Computed values

Compound & Symmetry & Case & Functional & Remark & Result & measured \\
\hline
ScGaAl$_2$As$_4$ & #139 & O$_\text{As}$ (next to 2 Al, 2 Ga and 2 Sc), 1 of 16 replaced & PBEsol & - & a 5.315 Å; unit-cell parameter c 10.64 Å; average nearest-neighbor distance at the 6-coordinate dopant site 2.416 Å; relative change in volume per atom -1.254 % & - \\
AlMo$_3$C$_2$N$_2$ & #164 & O$_\text{N}$, 25% O-doped & r²SCAN & - & a 2.886 Å; unit-cell parameter c 11.17 Å; average nearest-neighbor distance at the 6-coordinate dopant site 2.206 Å; relative change in volume per atom 2.146 % & - \\
ZnTe & #216 & - & PBE & - & a 6.163 Å; calculated density 5.476 g/cm^3; average nearest-neighbor distance 2.669 Å; minimum distance between any two atoms 2.669 Å & a = 6.101 Å (zincblende, 298 K), density = 5.72 g/cm³ (zincblende, 300 K) \\
Ge3Si3N8 & P-6 & C substituting for N (next to 1 Ge and 2 Si), 12.5% C & PBEsol & - & a 7.915 Å; unit-cell parameter c 3.034 Å; average nearest-neighbor distance at the 3-coordinate dopant site 1.839 Å; relative change in volume per atom 2.623 % & - \\
Li$_2$NbBiO$_6$ & #146 & - & PBEsol & - & a 5.346 Å; unit-cell parameter c 14.29 Å & - \\
WGeSi & - & (110)-cut slab, film thickness ~12 Å & PBE & - & a 4.645 Å; b lattice parameter 8.075 Å; average nearest-neighbor distance 2.568 Å; out-of-plane distance between the outermost atoms 9.716 Å & - \\
WMo3SeTe7 & Pm & - & PBE+D3(BJ) & - & a 6.237 Å; b lattice parameter 3.436 Å; unit-cell parameter c 13.26 Å; calculated density 8.444 g/cm^3; average nearest-neighbor distance 2.702 Å; angle β between the conventional lattice vectors a and c 92.55 ° & - \\
ScAl$_5$N$_6$ & #8 & C$_\text{N}$ (site 5 of 6), 1 of 18 replaced & PBEsol & - & a 11.45 Å; b lattice parameter 3.196 Å; unit-cell parameter c 7.463 Å; average nearest-neighbor distance at the 4-coordinate dopant site 2.003 Å; relative change in volume per atom 0.752 % & - \\
LiI & #186 & Br$_\text{I}$, 1 of 18 replaced & PBE & - & a 4.554 Å; unit-cell parameter c 7.378 Å; average nearest-neighbor distance at the 4-coordinate dopant site 2.601 Å; relative change in volume per atom -1.382 % & - \\
fluorite-type LuH2 & Fm-3m & - & r²SCAN & - & a 5.003 Å & a = 5.032 Å (cubic fluorite, powder XRD) \\
GeSi$_5$N$_8$ & #166 & C$_\text{N}$ (next to 4 Si), 1 of 16 replaced & r²SCAN & - & a 5.523 Å; unit-cell parameter c 13.72 Å; average nearest-neighbor distance at the 4-coordinate dopant site 1.931 Å; relative change in volume per atom 1.164 % & - \\
MoF3 & R-3c & Mn substituting for Mo, 1 in 8 & PBEsol & - & a 5.356 Å; unit-cell parameter c 14.23 Å; average nearest-neighbor distance at the 6-coordinate dopant site 2.093 Å; relative change in volume per atom 0.390 % & - \\
YFe$_2$Si$_2$ & #139 & Pt$_\text{Fe}$, 1 of 10 replaced & PBEsol & - & a 3.932 Å; unit-cell parameter c 9.499 Å; average nearest-neighbor distance at the 4-coordinate dopant site 2.372 Å; relative change in volume per atom 1.369 % & - \\
Sn$_3$GeSi$_2$N$_8$ & #6 & - & PBE & - & a 8.334 Å; b lattice parameter 3.207 Å; unit-cell parameter c 8.391 Å; calculated density 5.053 g/cm^3; average nearest-neighbor distance 1.853 Å; angle β between the conventional lattice vectors a and c 119.0 ° & - \\
SnSiC2 & P3m1 & - & PBEsol & - & a 3.314 Å; unit-cell parameter c 5.483 Å & - \\
LaRu$_2$P$_2$ & #139 & - & PBE & - & a 4.045 Å; unit-cell parameter c 10.87 Å; calculated density 7.524 g/cm^3; average nearest-neighbor distance 2.518 Å; minimum distance between any two atoms 2.334 Å & a = 4.025, c = 10.662 Å (ThCr2Si2-type tetragonal, powder X-ray diffraction) \\
KIr4O8 & I4/m & - & PBE & - & a 10.06 Å; unit-cell parameter c 3.206 Å & a = 10.049, c = 3.15 Å (110 K, diffraction) \\
AuCuSn8 & C222 & Sb substituting for Sn (site 2 of 2), 4.17% Sb & PBEsol & - & a 6.457 Å; b lattice parameter 11.64 Å; unit-cell parameter c 6.409 Å; average nearest-neighbor distance at the 4-coordinate dopant site 2.938 Å; relative change in volume per atom -0.079 % & - \\
VNbO$_5$ & #10 & - & PBEsol & doubtful & a 5.338 Å; unit-cell parameter c 11.97 Å & - \\
YScAlN$_3$ & #44 & - & PBEsol & - & a 3.142 Å; b lattice parameter 4.630 Å; unit-cell parameter c 9.442 Å; calculated density 4.905 g/cm^3; average nearest-neighbor distance 2.153 Å; mean bond length at the Sc site for 6-fold coordination 2.256 Å & - \\
TiNbO$_4$ & #119 & - & PBE & - & a 3.926 Å; unit-cell parameter c 9.778 Å; calculated density 4.513 g/cm^3; average nearest-neighbor distance 2.006 Å; minimum distance between any two atoms 2.005 Å & - \\
Ge₂MgSc & Amm2, No. 38 & Na dopant on a Sc site, 25% Na-doped & PBEsol & - & a 3.804 Å; b lattice parameter 4.083 Å; unit-cell parameter c 9.998 Å; average nearest-neighbor distance at the 7-coordinate dopant site 2.948 Å; relative change in volume per atom 2.847 % & - \\
face-centered cubic K & - & - & PBEsol & - & a 6.580 Å & - \\
MoTi & #221 & - & PBEsol & - & a 3.125 Å & - \\
HfTaC$_2$ & #166 & W$_\text{Ta}$, 25% W-doped & r²SCAN & - & a 3.196 Å; unit-cell parameter c 15.73 Å; average nearest-neighbor distance at the 6-coordinate dopant site 2.227 Å; relative change in volume per atom -1.052 % & - \\
wolframite-type MnMoO$_4$ & - & W$_\text{Mo}$, 1 of 4 replaced & PBEsol & - & a 4.662 Å; b lattice parameter 5.643 Å; unit-cell parameter c 4.938 Å; average nearest-neighbor distance at the 6-coordinate dopant site 1.946 Å; relative change in volume per atom 0.764 % & - \\
LaB$_6$ & #221 & - & r²SCAN & - & a 4.152 Å; calculated density 4.726 g/cm^3; average nearest-neighbor distance 1.859 Å; minimum distance between any two atoms 1.661 Å & a = 4.154 Å (cubic hexaboride, 200 K, neutron powder diffraction), density = 4.73 g/cm³ \\
Mg$_{10}$InAs & #38 & Cd$_\text{Mg}$ (site 6 of 7), 5% Cd-doped & PBEsol & - & a 10.09 Å; b lattice parameter 3.223 Å; unit-cell parameter c 15.98 Å; average nearest-neighbor distance at the 12-coordinate dopant site 3.117 Å; relative change in volume per atom -0.610 % & - \\
AlBN$_2$ & #156 & - & PBEsol & - & a 2.851 Å; unit-cell parameter c 4.665 Å & - \\
Hf$_2$ZrSe$_3$Te$_3$ & #156 & Ta$_\text{Hf}$ (site 2 of 2), 1 of 8 replaced & PBE+D3(BJ) & - & a 3.770 Å; unit-cell parameter c 19.12 Å; average nearest-neighbor distance at the 6-coordinate dopant site 2.722 Å; relative change in volume per atom -1.465 % & - \\
InAl$_5$N$_6$ & #8 & - & PBE & - & a 11.75 Å; b lattice parameter 3.191 Å; unit-cell parameter c 7.578 Å & - \\
In$_2$GaAlN$_4$ & #82 & Si$_\text{In}$ (site 2 of 2), 1 of 8 replaced & PBEsol & - & a 4.693 Å; unit-cell parameter c 9.209 Å; average nearest-neighbor distance at the 4-coordinate dopant site 1.815 Å; relative change in volume per atom -2.348 % & - \\